Simulation summary

rev-vdW-DF2 run on Ca4GdO(BO3)3 (Cm) finished: net magnetization = 0.39 Bohr magnetons per atom
LAK run on calcite CaCO3 (R-3c) finished: modulus of elasticity in shear (isotropic) = 34.9 GPa, polycrystalline Young's modulus E = 92.6 GPa, Poisson's ratio of a randomly oriented polycrystal = 0.325, C11 = 168 GPa, C12 = 68.2 GPa, C13 = 65.3 GPa; vs lab value: shear modulus 32 GPa (calcite, 298 K, polycrystalline average), Young's modulus 84.3 GPa (calcite), Poisson's ratio 0.317 (calcite, 298 K, Hill average from measured single-crystal stiffnesses, ultrasonic pulse), C11 137.4 GPa (calcite, single crystal, 298 K), C12 55.78 GPa (calcite, single crystal, 300 K), C13 54.64 GPa (calcite, single crystal, 300 K)
DFT-PBE run on ZrPt (Cmcm) finished: enthalpy of formation = -1.10 eV per atom; vs lab value: formation enthalpy -190 kJ/mol
DFT (r2SCAN) run on antifluorite Na2Se (Fm-3m) finished: V/N = 26.0 Å³/atom; vs lab value: volume 26.31 Å³/atom (diffraction)
PBE+D3 run on sanmartinite (zinc tungstate) finished: C33 = 276 GPa, C44 = 62.7 GPa, C66 = 22.7 GPa
vdW-DF3-opt2 run on KS4SiYb (P21, No. 4) finished: a-axis lattice constant = 6.388 Å, b = 6.456 Å, c-axis lattice parameter = 8.462 Å, β = 108.03 deg; vs lab value: a = 6.316, b = 6.557, c = 8.571 Å (single crystal, 298 K, single-crystal X-ray diffraction, on the paper's own axes)
revTPSS run on CuH (P63mc) finished: a-axis lattice constant = 2.819 Å, c-axis lattice parameter = 4.526 Å; vs lab value: a = 2.89, c = 4.61 Å (wurtzite, X-ray and neutron diffraction)
optB88-vdW run on defect chalcopyrite mercury thiogallate (I-4, No. 82) finished: V/N = 23.1 Å³/atom; vs lab value: volume 22.21 Å³/atom (diffraction)
revPBE run on CsCl-type iron monoaluminide finished: modulus of elasticity in shear (isotropic) = 96.1 GPa, polycrystalline Young's modulus E = 234 GPa, Poisson's ratio of a randomly oriented polycrystal = 0.221; vs lab value: Young's modulus 263 GPa (ordered bcc)
HSEsol run on GeIr (Pnma, No. 62) finished: V/N = 15.1 Å³/atom; vs lab value: volume 15.37 Å³/atom (diffraction)
DFT (LDA) run on CeRu4Sb12 (Im-3, No. 204) finished: C33 = 230 GPa, C44 = 51.2 GPa, C66 = 51.2 GPa
HSE06+D3 run on BaGa2Ge2O8 (P21/c, No. 14) finished: enthalpy of formation = -2.15 eV per atom